Computed values

According to DFT (r2SCAN), FePd in Pmma has a net moment of 1.71 μB per atom. When Fe0.5Pd0.5 (alloy, Fm-3m) is measured, the saturation moment per atom is 1.586 μB.